At the HSE03 level, MgZnHF3 (Cmcm) shows a calculated band gap E_g of 6.66 eV.
At the DFT (PBE) level, PbMgCdSn2S5 (I4mm) shows a cell volume per atom of 23.5 Å^3/atom.
According to EAM (force field), Fe2 Ni3 Pt3 (P4mm) (ε_biax = -2% in the (001) plane) has a cell volume per atom of 12.2 Å^3/atom.
According to HSE06@PBE, Mo1 S1 Se1 (P6_3mc) (under uniaxial strain of +1.6% in the [1-100] direction) (remark: doubtful: the k-points may have missed a band edge, or a crossing of bands) has a calculated band gap E_g of 1.10 eV. Experiment gives Mo1 S1 Se1 (P3m1) a band gap of 1.96 eV (film, 1 layer, 13 K, scanning tunnelling spectroscopy).
According to PET-OMat-S (machine-learned potential), CuVSSe (Pmm2) (-0.5% biaxial strain in the (001) plane) has a cell volume per atom of 20.4 Å^3/atom.
At the DFT-LDA level, As1 Br1 Co1 Mn1 (P3m1) (external pressure of 4 GPa) shows an electronic density of states near the Fermi level (within about 0.2 eV) of 0.838 states/eV per atom, a mean Fermi velocity ⟨v_F⟩ of 2.202 10⁵ m/s, a spin polarisation near the Fermi level of -22.47 % and a maximum atom-resolved spin moment of 3.373 Bohr magnetons.
According to DFT-LDA, trigonal Te (P3121) (remark: without LO-TO splitting) has a highest optical phonon frequency at Γ of 124 cm-1. Experiment gives it a highest zone-centre phonon of 140 cm⁻¹ (trigonal, 300 K, Raman scattering).
According to DFT (PBEsol), B1 lithium bromide (shear strain of +5.4% between the [001] and [110] directions) (remark: without LO-TO splitting) has a highest optical phonon frequency at Γ of 180 cm-1. Experimentally, LiBr (Fm-3m) has a highest zone-centre phonon of 171 cm⁻¹ (film, 295 K, far-infrared transmission minimum).